First-principles data

With PBEsol, we obtain for orthorhombic SnSiO₄ (space group #65) an E_f of -2.1 eV/atom.

With r2SCAN, we obtain for monoclinic InGa₂AsP₂ (space group #9) an E_f of -0.4 eV/atom.

With PBE, we obtain for B11 TiAg (remark: doubtful: it includes the strain energy of another functional's geometry) an E_f of -0.1 eV/atom. In the lab, it shows a formation enthalpy of -3.199 kJ/mol, or -0.01658 eV/atom (powder, direct synthesis calorimetry).

With PBE, we obtain for MoSi2-type AlAu2 (space group I4/mmm) (remark: doubtful: it includes the strain energy of another functional's geometry) an E_f of -0.3 eV/atom. When AlAu2 (phase not stated) is measured, the formation enthalpy is -25 kcal/mol (298 K).

Calculations on monoclinic In₃GaAl₂As₂Sb₄ (space group #5) with MACE-MPA-0 (machine-learned potential) yield an E_f of 0.0 eV/atom.

Calculations on defect chalcopyrite CdAl₂Te₄ with MS2 yield an E_f of -0.5 eV/atom.

Calculations on tetragonal LaEuVPO₈ (space group #119) with MS2 (remark: doubtful: it includes the strain energy of another functional's geometry) yield an E_f of -3.0 eV/atom.

With PBE, we obtain for hexagonal TaNb₃N₄ (space group #187) an E_f of -1.1 eV/atom.

Calculations on tetragonal ZrSiTe (space group #129) with PBEsol yield an E_f of -0.9 eV/atom.

With SevenNet-l3i5 (machine-learned potential), we obtain for monoclinic Ni₃Bi₄ (space group #12) an E_f of 0.0 eV/atom.

Calculations on Ga5P3As2 (space group R3m) with PBEsol+D3(BJ) (remark: doubtful: it includes the strain energy of another functional's geometry) yield an E_f of -0.3 eV/atom.

With r2SCAN+D3(BJ), we obtain for InGaS3 (space group R3c) an E_f of -0.8 eV/atom.

Calculations on monoclinic Ga₅P₂N₂As (space group #8) with PET-MAD-S 1.6 (machine-learned potential) yield an E_f of -0.4 eV/atom.

Calculations on monoclinic Mo₃GeSi₅ (space group #8) with rSCAN (remark: doubtful: it includes the strain energy of another functional's geometry) yield an E_f of -0.4 eV/atom.

Calculations on Mg4ZnS5 (space group C2/m) with r2SCAN (remark: doubtful: it includes the strain energy of another functional's geometry) yield an E_f of -1.5 eV/atom.

Calculations on monoclinic Pt₂GeSi (space group #6) with r2SCAN (remark: doubtful: it includes the strain energy of another functional's geometry) yield an E_f of -0.6 eV/atom.

With LDA, we obtain for Rb3B2Ta3O12 (space group P-62m) (remark: doubtful: it includes the strain energy of another functional's geometry) an E_f of -3.0 eV/atom.

With rSCAN, we obtain for an isolated sheet of ZrSn₂S₆ (remark: doubtful: it includes the strain energy of another functional's geometry) an E_f of -0.9 eV/atom.

With PET-MAD-S 1.6 (machine-learned potential), we obtain for C40 TaSi₂ (space group #180) an E_f of -0.5 eV/atom. In experiments on it, the formation enthalpy is -27.7 kcal/mol (C40, 298 K).

Calculations on tetragonal La₂Bi (space group #139) with PET-OMAD-S (machine-learned potential) yield an E_f of -0.7 eV/atom.

Calculations on orthorhombic Al₂PCl (space group #31) with PBE+D3(BJ) yield an E_f of -0.6 eV/atom.

Calculations on rhombohedral ScGaO₃ (space group #148) with r2SCAN (remark: doubtful: it includes the strain energy of another functional's geometry) yield an E_f of -2.9 eV/atom.

With PET-OMat-S (machine-learned potential), we obtain for monoclinic SnGeSb₄Te₈ (space group #8) (remark: doubtful: it includes the strain energy of another functional's geometry) an E_f of -0.1 eV/atom.

Calculations on hexagonal ThCoAu (space group #194) with PBEsol yield an E_f of -0.3 eV/atom.